F on O's site next to interstitial F in InGaZnO4 in P2/m (an ordered alloy) was studied in HSE, where its transition level above valence band (+2/+1) equals 0.09 eV, its transition level below conduction band (+2/+1) equals 2.90 eV, its transition level above valence band (+1/0) equals 0.48 eV and its transition level below conduction band (+1/0) equals 2.51 eV. Interstitial hydrogen (H$_\text{i}$) in Li$_2$Mg$_2$(SO$_4$)$_3$ in Pbcn was studied in r2SCAN with HSE06 band edges, where its transition level above valence band (+1/-1) equals 4.20 eV and its transition level below conduction band (+1/-1) equals 3.57 eV. Within r2SCAN+rVV10, Tl$_7$Ag$_{36}$Te$_{22}$ in Fm$\bar{3}$m is found to have a volume of 24.8 Å³/atom. In experiments on Tl7Ag36Te22 (Fm-3m), the volume is 25.28 Å³/atom (diffraction). Interstitial O in Ba4Hf3O10 in I4/mmm (in the growth that favours it most) was studied in r2SCAN with HSE06 band edges, where its formation energy with Fermi level in mid gap equals 1.32 eV. Chlorine hopping between interstitial positions in zincblende ZnTe (q=-1) was studied in r²SCAN (remark: this method missed its lab check), where its migration barrier (in all three dimensions) equals 1.08 eV. Within HSE, the iron-calcium pair (Fe$_\text{Ga}$–Ca$_\text{Ga}$) in wurtzite GaN in P6$_3$mc is found to have a binding energy (positive if they attract) (Fermi level at the valence band's top) of 0.44 eV, a binding energy (positive if they attract) (Fermi level at mid-gap) of 0.11 eV, a binding energy (positive if they attract) (Fermi level at the conduction band's bottom) of -0.33 eV and a binding energy (positive if they attract) (between neutral defects) of 0.38 eV. A dilute Ti dopant in Laves phase Mg$_2$Cu$_3$Si was studied in r²SCAN (remark: it replaces Mg; with a chemical potential of -0.55 eV for the replaced atom), where its heat of solution from its element equals -0.63 eV. the Cs$_3$NiF$_7$ (110) surface in P4/mbm (terminated by a half layer of Cs$_2$F$_2$, with Cs beneath) was studied in r2SCAN+U, where its outer atoms move out from slab middle (Cs) equals -0.37 Å and its outer atoms move out from slab middle (F) equals -0.28 Å.